Calculated properties

Q: What does HISS give for the (110) surface of FeSi2 (space group P4/mmm) (9.5 Å film)?
A: The work function Φ is 4.94 eV.
When FeSi2 (Cmce) is measured, the work function is 4.7 eV (film, ultraviolet photoelectron spectroscopy).

Task: estimate the r2SCAN result for a (110) slab of MgSc2Zn (space group P4/mmm, No. 123) (4.7-Å-thick slab).
Answer: work function Φ 3.59 eV

Task: estimate the HSE06 result for a (110) film of Mn4FePtNi4 (~9 Å thick, indexed on the ordered crystal's axes).
Answer: work function Φ 3.76 eV

Q: What does HSE06 give for a (11-20) slab of SrAl (space group R-3m, No. 166) (8.9-Å-thick slab)?
A: The work function Φ is 3.19 eV.

Q: What does PBEsol give for the (11-20) surface of BaGaAl (space group P-6m2) (8.9 Å film)?
A: The work function Φ is 3.12 eV.

Q: What does r2SCAN give for the (100) surface of Ta2Sn (space group I4/mmm) (8.8 Å film)?
A: The work function Φ is 4.02 eV.

Q: What does HSE06 give for the (110) surface of ZrAg4 (space group I4/m) (9.2 Å film)?
A: The work function Φ is 4.35 eV.

Task: estimate the PBEsol result for the (100) surface of TmCo2Ge2 (space group I4/mmm) (3.9 Å film).
Answer: work function Φ 4.22 eV